LaMgNi4 (F-43m): theory against experiment

Band gap. Calculations give 0.00 eV with BEEF-vdW, 0.00 eV with DFT (PBE), 0.00 eV with vdW-DF2, 0.00 eV with DFT-LDA, 0.00 eV with DFT (PBEsol), 0.00 eV with r²SCAN+rVV10, 0.00 eV with PBEsol+DMFT, 0.00 eV with r2SCAN meta-GGA and 0.00 eV with HSE06 hybrid DFT. In the lab it is 0 eV (a metal, no gap).

Lattice constant a. Calculations give 7.073 Å with r2SCAN meta-GGA. Measurements give 7.179 Å (MgCu4Sn type).